First-principles data

[DFT-r2SCAN] CrN (P-6m2): K0 = 229 GPa [expt.: CrN (Pnma): bulk modulus = 243 GPa (zero-pressure modulus from compression)]